Within DFT-r2SCAN, BiGa2FeO6 (space group R3) (remark: not the ground state) is found to have a volume of 11.0 Å³ per atom.
Within r²SCAN+D3(BJ), C6HBr2N3O6 (space group C2) is found to have a calculated smallest direct gap of 2.790 eV.
Within DFT-r2SCAN, La2Pt8NiPd (space group P6/mmm) is found to have a density of states within about 0.4 eV of the Fermi level of 0.682 states/eV per atom.
Within DFT-r2SCAN, ordered Hf0.5Zr0.5Mo2O8 (space group C2) (at 20 GPa) is found to have a calculated smallest direct gap of 3.235 eV.
Within PET-MAD-S 1.6 (machine-learned potential), HfTi4N (space group C2/c) (+3.6% equibiaxial strain in (010), other strain components zero) is found to have an energy relative to the unstrained cell of 36.38 meV/atom and a mean in-plane stress, positive in tension of 9.562 GPa.
Within DFT-HSE06, ordered Cs0.75Na0.25Se (space group Immm) (lattice parameters set to Cs3NaTe4 values) is found to have a calculated smallest direct gap of 1.826 eV.
delta-AuSn (space group P63/mmc) (+0.75% uniaxial deformation along [0001]) was studied in PET-OMAD-S (machine-learned potential), where its volume equals 22.5 Å³ per atom. Experiment gives unstrained AuSn (P63/mmc) a volume of 22.35 Å³/atom (diffraction).
Within DFT-r2SCAN, Hf2Ti2Si3 (space group C2/m) is found to have a formation energy of -0.58 eV per atom.
chlorogermane (GeH3Cl) (space group Cmc21) (at 2 GPa) was studied in rev-vdW-DF2 (remark: doubtful), where its hole mass (harmonic mean over directions) equals 1.072 m_e.
Li3GaTe4 (space group I-42m) was studied in DFT-HSE06, where its calculated band gap equals 0.00 eV.
Within PBEsol+DMFT, Zr6FeZn5 (space group Immm) is found to have a largest lasting moment of a d shell in the paramagnet of 0.544 μB, a largest instantaneous moment of a d shell of 1.803 μB and a mass enhancement of the quasiparticles of 1.196.
Y2Si2Se7 (space group C2/m) was studied in DFT-HSE06, where its calculated band gap equals 1.30 eV.
Mg2Ge5ZnO8 (space group P4mm) (at 2 GPa) was studied in r²SCAN+rVV10, where its onset of strong absorption (10 per μm) equals 2.952 eV, its reflectance at 589 nm equals 21.81 %, its refractive index at 589 nm equals 2.743, its refractive index at 193 nm equals 1.679 and its extinction coefficient at 193 nm equals 1.310.
Within rev-vdW-DF2, In5BiS9 (space group Cm) is found to have a mean electron effective mass of 0.44 electron masses.
Within DFT-r2SCAN, DyCuPb (space group P63mc) is found to have a formation energy of -0.50 eV per atom.
Within DFT-r2SCAN, Rb2Li2HfTe4 (space group C2/m) is found to have a volume of 31.6 Å³ per atom.